Computed values

When Mg8Cd16OSe15S8 [P1] is calculated with HSEsol, the V/N is 25.3 Å3/atom.
When Na6Ge2Se7 [C2/c] is calculated with r2SCAN+rVV10, the V/N is 25.8 Å3/atom. Experiment gives it a volume of 26.40 Å³/atom (293 K, diffraction).